Calculated properties

formula	space group	measured	method	result
MgPd5Si	P4/mmm, No. 123	-	r2SCAN	mass density 9.08 g/cm3; energy above the lowest-energy combination of other phases -1 meV per atom; E_coh 4.44 eV atom⁻¹; DOS at EF 0.31 per eV per atom
In2AlAsTe3	Pm, No. 6	-	PBE	V/N 33.6 A^3/atom
antimony trifluoride (SbF3)	Cmcm, No. 63	SbF3 (Ama2): optical gap = 4.3 eV (UV-vis-NIR absorption edge)	HSE06+D3	computed bandgap energy 4.99 eV
ThCr2Si2-type BaCu2S2	-	-	r2SCAN	average electron effective mass 0.33 m_e
CaAg2	Imma	-	phonons alone in r2SCAN, at 300 K	r2SCAN electron mean free path at 300 K 20.5 nm
Ca3LaGa8	P6/mmm	-	r2SCAN	V/N 23.2 A^3/atom
KNb2S4	P-6m2, No. 187	-	r2SCAN+rVV10	V/N 22.3 A^3/atom
Y3CI3	P2_1/m, No. 11	-	r2SCAN+rVV10	mass density 5.58 g/cm3; energy above the lowest-energy combination of other phases -5 meV per atom; E_coh 4.82 eV atom⁻¹; DOS at EF 0.24 per eV per atom
BaZnSb2	P2_1/m, No. 11	-	PBEsol	net magnetization 0.00 μB per atom
YAlSb2O8	P2/c, No. 13	-	HSE06	computed bandgap energy 3.99 eV
lead magnesium niobate (Pb3MgNb2O9)	P-3m1, No. 164	Pb3MgNb2O9 (alloy, Pm-3m): band gap = 3.41 eV (spectroscopic ellipsometry)	HSE06	computed bandgap energy 3.69 eV
NbNS	Pmmn, No. 59	-	r2SCAN	mass density 4.28 g/cm3; E_coh 5.76 eV atom⁻¹